[r2SCAN meta-GGA] HoIr [Pm-3m, No. 221]: volume per atom = 19.5 Å³ per atom; vs experiment: volume = 19.36 Å³/atom (diffraction)
[r2SCAN meta-GGA] sillenite-type Bi12GeO20: static relative permittivity = 36.8; vs experiment: static permittivity = 38.7 (single crystal, 300 K, clamped (constant strain))
[DFT-LDA] RbInS2 [C2/c, No. 15]: lattice parameter along the a axis = 10.899 angstrom, lattice parameter b = 10.899 angstrom, unit-cell parameter c = 15.265 angstrom, unit-cell angle β = 100.17 deg; vs experiment: a = 11.065, b = 11.064, c = 15.58 Å (single crystal, 153 K, single-crystal X-ray diffraction, on the paper's own axes)
[rVV10] B1 ThC: volume per atom = 19.7 Å³ per atom
[r2SCANh] Pb4V2O4(Se2O5)(SeO3)4 [Fdd2, No. 43]: lattice parameter along the a axis = 12.304 angstrom, lattice parameter b = 25.003 angstrom, unit-cell parameter c = 13.080 angstrom; vs experiment: a = 12.215, b = 25.029 Å (single crystal, 296 K, single-crystal X-ray diffraction, on the paper's own axes)
[DFT (PBEsol)] Ba4Ag3Ge20 [Pm-3n, No. 223]: longitudinal acoustic velocity (vL) = 3.90 km s⁻¹, transverse sound speed cT = 1.97 km s⁻¹, Debye temperature θD = 229 K; vs experiment: Debye temperature = 231 K (type-I clathrate, diffraction, powder XRD ADPs)
[r2SCAN0] CsCl-type TlBr [Pm-3m]: highest vibrational frequency at Γ including longitudinal-transverse optical splitting = 111 cm-1, LO(Γ) frequency = 111 cm-1; vs experiment: zone-centre LO phonon = 101 cm⁻¹ (infrared reflectivity oscillator fit)
[vdW-DF3-opt2] cubic perovskite KNbO3: heat of formation = -2.75 eV/atom; vs experiment: KNbO3 (orthorhombic perovskite, Amm2): formation enthalpy = -2.769 eV/atom (powder, 298 K, oxide melt solution calorimetry with thermochemical cycle)